{"compound": "monoclinic Bi3SbS3", "space_group": "P21/m", "system": "+2% (100) biaxial strain", "method": "GGA-PBEsol", "computed smallest direct gap [eV]": 0.515}
{"compound": "hexagonal LiIO3", "system": "+2% strain along the [0001] axis, no transverse cell relaxation", "method": "r²SCAN", "computed smallest direct gap [eV]": 3.955}
{"compound": "monoclinic SnGe5SeTe5", "space_group": "Pm", "method": "HSE06", "computed smallest direct gap [eV]": 0.758}
{"compound": "C5H10N2O5", "space_group": "C2/c", "system": "at 1 GPa", "method": "evGW0@r2SCAN", "computed smallest direct gap [eV]": 8.584}
{"compound": "tetragonal Sc2SrS4", "space_group": "I422", "method": "HSE06", "computed smallest direct gap [eV]": 2.810}
{"compound": "triclinic C6H6Br2N2O", "space_group": "P-1", "method": "DD-RSH-CAM", "computed smallest direct gap [eV]": 5.431}
{"compound": "triclinic Te2O3F2", "space_group": "P-1", "system": "+3.6% strain along the [100] axis, no transverse cell relaxation", "method": "r²SCAN", "computed smallest direct gap [eV]": 3.982}
{"compound": "MgHfN2", "space_group": "P3m1", "method": "LDA", "computed smallest direct gap [eV]": 3.153}
{"compound": "tetragonal ZnPb2MgS4", "space_group": "I-4", "method": "mBEEF", "remark": "doubtful: the cell's symmetry or starting geometry may have kept it from a lower structure", "computed smallest direct gap [eV]": 2.187}
{"compound": "C4H11NO2Te", "space_group": "Pmn21", "method": "DSH", "computed smallest direct gap [eV]": 6.530}
{"compound": "hexagonal close-packed Ar", "system": "at a pressure of 4 GPa", "measured": "Ar (Fm-3m) at ambient pressure: band gap 14.16 eV (limit of the j=3/2 exciton series)", "method": "HISS", "computed smallest direct gap [eV]": 11.79, "hole mass (harmonic mean over directions) [m_e]": 1.768}
{"compound": "downeyite (SeO2)", "system": "-3.6% uniaxial strain parallel to [100]", "method": "rev-vdW-DF2", "computed smallest direct gap [eV]": 3.484}
{"compound": "pyrite-type MgTe2", "space_group": "Pa-3", "method": "HSE06@PBE", "computed smallest direct gap [eV]": 1.715}
{"compound": "B4BiAsSb2", "space_group": "Amm2", "system": "+1.6% biaxial strain in the (001) plane, other dimensions held", "method": "evGW0@r2SCAN", "computed smallest direct gap [eV]": 0.947, "median energy of the optical transitions [eV]": 5.131}
{"compound": "Ta2Co2AlSb", "space_group": "I-42d", "method": "LDA", "computed smallest direct gap [eV]": 0.865}
{"compound": "trigonal Cu2Mg2Ba3As4", "space_group": "P-3m1", "system": "+2% strain along the [11-20] axis, no transverse cell relaxation", "method": "B1WC", "computed smallest direct gap [eV]": 1.237}
{"compound": "monoclinic Pb2CPNIBr", "space_group": "Pm", "method": "HSE06", "computed smallest direct gap [eV]": 2.622}
{"compound": "hexagonal LaSH", "space_group": "P-6m2", "system": "at a pressure of 6 GPa", "method": "evGW0@r2SCAN", "computed smallest direct gap [eV]": 4.197}
{"compound": "orthorhombic GaNaTe2", "space_group": "Cccm", "method": "TASK", "computed smallest direct gap [eV]": 1.415}
{"compound": "monoclinic C22H18N4O6S2", "space_group": "P21/c", "system": "+1% uniaxial strain parallel to [100]", "method": "CAM-B3LYP", "remark": "doubtful: the k-mesh, or the interpolation on it, may be too coarse", "computed smallest direct gap [eV]": 4.498}
{"compound": "monoclinic Bi4SrBaO12", "space_group": "C2/m", "system": "ε_biax = +1.6% in the (001) plane, all other strains zero", "method": "DSH", "computed smallest direct gap [eV]": 3.653}
{"compound": "Sc2InSbO6", "space_group": "R3", "method": "HSE06", "computed smallest direct gap [eV]": 3.162, "hole mass (harmonic mean over directions) [m_e]": 2.289}
{"compound": "Li3N", "space_group": "P6/mmm", "system": "+2% biaxial strain in the (0001) plane", "method": "r²SCAN", "computed smallest direct gap [eV]": 1.656}
{"compound": "SrHfO3", "space_group": "Cmcm", "measured": "SrHfO3 (Pnma): band gap 6.1 eV (film, spectroscopic ellipsometry)", "method": "M08-SO", "computed smallest direct gap [eV]": 8.446}